DFT results

rVV10 gives rock-salt lanthanum antimonide a mean atomic volume of 35.8 A^3/atom. When it is measured, the volume is 34.17 Å³/atom (diffraction).
optB86b-vdW, Reuss's bound, as under hydrostatic pressure gives triclinic copper tungstate (P-1) a bulk modulus B0 of 82 GPa. Experiment gives CuWO4 (P-1) a bulk modulus of 139 GPa.
PBE gives gray antimony (Sb) a longitudinal wave velocity vl of 3.22 km s⁻¹, a transverse sound velocity of 1.93 km s⁻¹ and a TD of 191 K. When it is measured, the longitudinal speed of sound is 3.4 km/s, the transverse speed of sound is 1800 m/s (295 K) and the Debye temperature is 200 K (rhombohedral, 298 K, calorimetric).
LDA predicts that Heusler Co2MnSn has a net spin moment of 1.25 μB per atom. As measured, it has a saturation moment per atom of 1.27 μB.